HSE06 run on monoclinic KLa2NbO6 [C2/m, #12] finished: cell length a = 12.74 Å, b = 5.779 Å, c = 8.904 Å, ρ = 5.333 g/cm^3, avg. NN distance rNN = 2.122 Å, conventional unit-cell parameter β = 106.1 degrees
HSE06 run on BaAu2SiTe3Se [P1], -1.6% uniaxial strain along [100] finished: calculated Eg = 1.35 eV
r2SCAN run on rhombohedral potassium hexafluorotantalate [R-3, #148] finished: B0 = 16 GPa
HSE06 run on orthorhombic BAlAs2 [Pmm2, #25], (001) in-plane biaxial strain of +1.5% (remark: without LO-TO splitting) finished: maximum zone-center phonon frequency (no LO-TO splitting) = 633 1/cm
PBEsol run on monoclinic monocalcium aluminate [P2_1/m, #11], (001) in-plane biaxial strain of +1.6% finished: E_strained − E_unstrained = 6.227 meV atom⁻¹, average in-plane stress (tensile positive) = 5.895 GPa
r2SCAN run on Zr2NbAu [P4/mmm] finished: intrinsic resistivity at 300 K = 32.3 μΩ·cm
LDA run on cubic Mn3Pb [Pm-3m, #221] (remark: not the ground state; doubtful: it includes the strain energy of another functional's geometry) finished: enthalpy of formation = 0.94 eV/atom
PET-OMat-S (machine-learned potential) run on tetragonal WIrCu [P4/nmm, #129] finished: lowest zone-center optical phonon frequency (negative if imaginary) = 51.70 1/cm
HSE06 run on orthorhombic YLuCo4Ge4 [Cmmm, #65] finished: mean density of states in a window of roughly ±0.4 eV centred on EF = 0.256 states/eV per atom, shear modulus (VRH average) = 96.77 GPa, VRH Young's modulus = 237.8 GPa, largest normal-mode wavenumber at the simulation cell's Brillouin-zone center = 322.0 1/cm, energy relative to the composition-weighted average of YCo2Ge2 and LuCo2Ge2 in their I4/mmm forms = 0.879 meV atom⁻¹, ν_VRH = 0.229
PBEsol run on MgZn3S3Se [Amm2], -2% biaxial strain in the (001) plane finished: volume per atom = 20.5 Å³/atom
r2SCAN run on rhombohedral Na2PbSnCl6 [R3, #146], [0001] axis strained uniaxially by -1% finished: lowest zone-center optical phonon frequency (negative if imaginary) = 53.01 1/cm, mean electronic dielectric constant ε∞ = 3.371, long-wavelength index of refraction (isotropic average) = 1.836, Δn (ne − no) = -0.011
r2SCAN run on trigonal RbHgGaF6 [P312, #149] (remark: without LO-TO splitting) finished: maximum zone-center phonon frequency (no LO-TO splitting) = 512 1/cm
r2SCAN run on orthorhombic perovskite potassium niobium oxide, (001) in-plane biaxial strain of -1.2% (remark: without LO-TO splitting) finished: maximum zone-center phonon frequency (no LO-TO splitting) = 621 1/cm [experiment: unstrained KNbO3 (orthorhombic perovskite, Amm2): highest zone-centre phonon = 600 cm⁻¹ (ceramic, 300 K, Raman)]
HSE06 run on triclinic CsAlC2S5O [P1, #1] finished: ρ = 2.700 g/cm^3, avg. NN distance rNN = 1.794 Å, cell length a = 5.493 Å, b = 5.573 Å, c = 8.573 Å, avg. NN distance (O) = 1.264 Å
HSE06 run on NiLi7 [Fm-3m] (remark: doubtful: it includes the strain energy of another functional's geometry) finished: enthalpy of formation = 0.10 eV/atom
optB86b-vdW run on rhombohedral KBa2O6At [R-3, #148] (remark: doubtful: it includes the strain energy of another functional's geometry) finished: enthalpy of formation = -1.91 eV/atom
HISS run on Ba2MgAgAu4Zn4 [C2/m] finished: calculated Eg = 0.00 eV
PBEsol run on TaCoCu4 [F-43m], on the lattice of TaIrCu4 finished: lowest zone-center optical phonon frequency (negative if imaginary) = 75.50 1/cm
r2SCAN run on CuAu2In [P4/mmm] finished: mean density of states in a window of roughly ±0.2 eV centred on EF = 0.270 states/eV per atom, mean carrier speed at the Fermi energy = 12.11 10⁵ m/s, shear modulus (VRH average) = 23.77 GPa, VRH Young's modulus = 67.14 GPa, stiffness matrix element C11 = 160.4 GPa, stiffness matrix element C12 = 93.09 GPa
r2SCAN run on Al5As4Sb [I-4m2], -1% uniaxial strain along [001] finished: cell length a = 4.102 Å, c = 28.56 Å, ρ = 3.845 g/cm^3, avg. NN distance rNN = 2.486 Å, minimum distance from Al to its nearest neighbors = 2.470 Å, longest Al–neighbour distance in the first coordination sphere = 2.614 Å
r2SCAN run on monoclinic Lu4HfZrN6 [C2/m, #12] finished: mean density of states in a window of roughly ±0.4 eV centred on EF = 0.168 states/eV per atom, largest normal-mode wavenumber at the simulation cell's Brillouin-zone center = 585.1 1/cm, energy relative to the composition-weighted average of Lu2HfN3 and Lu2ZrN3 in their P-3m1 forms = -0.344 meV atom⁻¹
B3LYP+SOC run on monoclinic Sr2ZnO2Br2 [C2/m, #12], (100) in-plane biaxial strain of +0.5% finished: calculated direct band gap = 5.438 eV
r²SCAN+rVV10+SOC run on Au3Cu [Pmm2] finished: volume per atom = 15.9 Å³/atom [experiment: Au3Cu (Pm-3m): volume = 15.58 Å³/atom (diffraction)]
r2SCAN run on tetragonal FrRbK2OBr2 [I4mm, #107] finished: lowest zone-center optical phonon frequency (negative if imaginary) = 32.99 1/cm, mean electronic dielectric constant ε∞ = 2.719, long-wavelength index of refraction (isotropic average) = 1.649